DFT results

compound & space group & system & experiment & functional & remark & result \\
\hline
orthorhombic Ba2Al3Sn & Pmm2 & on the lattice of Ba2Ga3Sn & - & DFT (PBEsol) & - & electrical resistivity at 300 K 151.0 uOhm cm \\
BaMnGe & P4/nmm & -3% biaxial strain in the (100) plane & unstrained BaMnGe (P4/nmm): volume 26.93 Å³/atom (diffraction) & DFT (PBEsol) & doubtful: this method may have relaxed the cell to another structure than the given one & mean atomic volume 25.9 A^3/atom \\
monoclinic Rb2LiTlI4 & P2/m & - & - & DFT (LDA) & - & formation enthalpy -1.42 eV atom⁻¹ \\
Cd3HgS2Se2 & P3m1 & - & - & DFT (r2SCAN) & - & lowest optical phonon frequency at Γ (imaginary shown as negative) 21.29 cm^-1; orientation-averaged phonon thermal conductivity at 300 K 1.651 W m-1 K-1; lattice contribution to the thermal conductivity normal to the c axis at 300 K 1.978 W m-1 K-1; c-axis phonon thermal conductivity κ_ph at T = 300 K 0.998 W m-1 K-1; κ_l,avg (300 K, no isotope scattering) 1.682 W m-1 K-1 \\
WC-type zirconium monotelluride & - & - & - & DFT (LDA) & - & average DOS within approximately ±0.2 eV of the Fermi level 0.143 states/eV per atom \\
hexagonal MgHfZn4 & P6/mmm & - & - & DFT (r2SCAN) & - & mean atomic volume 16.5 A^3/atom \\
CsRbCd2P2 & P-3m1 & on the lattice of CsKCd2P2 & - & r2SCAN0 & - & calculated direct gap E_g,dir 2.017 eV \\
monoclinic strontium orthoplumbate (Sr2PbO4) & P21/m & at 4 GPa & Sr2PbO4 (Pbam): optical gap 1.75 eV (roughly, at room temperature, by diffuse reflectance, on a powder) & GW (G0W0@r2SCAN) & - & calculated direct gap E_g,dir 3.323 eV \\
rhombohedral CaMgSe2 & R3m & - & - & DFT (LDA) & - & m_e* 0.75 mₑ \\
trigonal PbRuTeO6 & P312 & -2% biaxial strain in the (0001) plane & - & HISS & - & net magnetic moment μ 0.22 μB per atom \\
tetragonal LaHf2Zn & P4/mmm & - & - & DFT (PBEsol) & - & C13 69.45 GPa; C33 102.4 GPa; C44 55.52 GPa; directionally averaged bare plasma frequency 3.586 eV; intraband plasma frequency ω_p (E ∥ ab) 3.876 eV; ρ_0λ averaged over transport directions 17.44 10⁻¹⁶ Ω m² \\
cubic Ti2AgGa & Fm-3m & - & - & PET-MAD-S 1.6 (machine-learned potential) & - & mean atomic volume 16.4 A^3/atom \\
orthorhombic Pb5Si3 & Amm2 & - & - & HISS & - & mean atomic volume 31.5 A^3/atom \\
RbMgRhH6 & F-43m & - & - & DFT (r2SCAN) & - & mean atomic volume 11.5 A^3/atom \\
tetragonal VAu3 & P4/mmm & - & - & DFT (PBEsol) & not the ground state; doubtful & C13 161.5 GPa; C33 225.6 GPa; C44 55.18 GPa; directionally averaged bare plasma frequency 5.663 eV; intraband plasma frequency ω_p (E ∥ ab) 6.202 eV; Drude plasma frequency for light polarized along c 4.393 eV \\
β-gallium sesquioxide & C2/m & -2.4% biaxial strain in the (100) plane & unstrained Ga2O3 (C2/m): band gap 4.7 eV (approximate value) & hybrid DFT (HSE06) & - & calculated energy gap 4.32 eV \\